Calculated properties

Formula & Space group & Method & Remark & Result & experiment \\
\hline
Zr3Ga & P6_3/mmc & r2SCAN & - & magnetization M 0.00 μ_B/atom & - \\
CsCl-type TmCd & Pm-3m & r2SCAN & 4f moments left out & magnetization M 0.00 μ_B/atom & - \\
TiMoB2O8 & I-4m2 & r2SCAN & - & electronic dielectric constant 6.86; min ω_opt(Γ) 146 cm-1; maximum zone-center phonon frequency with LO-TO splitting 1138 cm-1 & - \\
KMnCl3 & Pm-3m & r2SCAN+U+rVV10 & - & electron band mass 0.94 mₑ & - \\
half-Heusler LiMgP & - & r2SCAN & - & cell volume per atom 18.0 Å3/atom & - \\
CaIn2S4 & P-3m1 & LDA & - & cell volume per atom 24.3 Å3/atom & CaIn2S4 (Fd-3m): volume = 22.33 Å³/atom (diffraction) \\
Zr3Nb2Si3C & P6_3/mcm & r2SCAN & - & cell volume per atom 16.1 Å3/atom & - \\
NaPdSb & Cmcm & r2SCAN & - & mass per unit volume 6.18 g cm⁻³; total DOS at the Fermi energy 0.06 per eV per atom & - \\